DFT results

Q: What does PET-MAD-S 1.6 (machine-learned potential) give for Rb4S4Sn in P-43m, cubic?
A: The volume is 34.0 Å³ per atom.
In the lab, Rb4S4Sn (P-43n) shows a volume of 33.81 Å³/atom (294 K, diffraction).

Q: What does GGA-PBE give for rock-salt titanium carbide (6 GPa)?
A: The volume is 10.0 Å³ per atom.
Measurements on TiC (Fm-3m) at ambient pressure find a volume of 10.13 Å³/atom (diffraction).

Q: What does SevenNet-0 (machine-learned potential) give for Al5CuMoW in P4/mmm, tetragonal (+0.8% biaxial strain parallel to (001))?
A: The volume is 14.9 Å³ per atom.

Task: estimate the rSCAN result for ordered Cd0.5Hg0.5Te in P-4m2, tetragonal.
Answer: volume 35.4 Å³ per atom

Q: What does PET-MAD-S 1.6 (machine-learned potential) give for Cu6TaNbTe8 in P-42m (+0.8% biaxial strain in the (110) plane)?
A: The volume is 26.7 Å³ per atom.

Task: estimate the PET-OMAD-S (machine-learned potential) result for Nb2Ti3W3N8 in P3m1.
Answer: volume 10.0 Å³ per atom

Task: estimate the GGA-PBE result for HfNbO6Sr2 in P4/mmm, tetragonal.
Answer: volume 13.8 Å³ per atom

Task: estimate the PBE+D3(BJ) result for ordered W0.5Mo0.5S0.75Se1.25 in P3m1, trigonal (-0.8% biaxial strain parallel to (0001)).
Answer: volume 18.6 Å³ per atom

Q: What does PET-MAD-S 1.6 (machine-learned potential) give for antiperovskite OPbSr3?
A: The volume is 27.6 Å³ per atom.
In experiments on it, the volume is 27.32 Å³/atom (diffraction).

Q: What does GGA-PBE give for tungsten diphosphide in Cmc21, orthorhombic (+1.2% biaxial strain parallel to (001))?
A: The volume is 15.1 Å³ per atom.
Measurements on unstrained WP2 (Cmc21) find a volume of 14.64 Å³/atom (diffraction).

Task: estimate the PET-OMat-S+D3(BJ) (machine-learned potential) result for ordered MoSe1.25Te0.75 in P3m1, trigonal (+3.6% biaxial strain parallel to (0001)).
Answer: volume 22.5 Å³ per atom

Task: estimate the GFN1-xTB (tight binding) result for ordered InP0.75As0.25 in R-3m, rhombohedral (-1.6% biaxial strain parallel to (10-10)).
Answer: volume 19.6 Å³ per atom

Q: What does PET-OMat-S (machine-learned potential) give for B4Rh5 in P63/mmc, hexagonal?
A: The volume is 10.9 Å³ per atom.
In experiments on it, the volume is 10.72 Å³/atom (diffraction).

Task: estimate the MACE-MPA-0+D3(BJ) (machine-learned potential) result for Al2O6SrZr in I-42m, tetragonal.
Answer: volume 10.2 Å³ per atom

Q: What does r²SCAN give for FNaNb4O5 in P4/mmm, tetragonal (-2% biaxial strain parallel to (001))?
A: The volume is 12.5 Å³ per atom.

Task: estimate the LDA result for CGe3Si2Ta2 in Cmm2, orthorhombic (remark: doubtful: the cell's symmetry or starting geometry may have kept it from a lower structure).
Answer: volume 15.7 Å³ per atom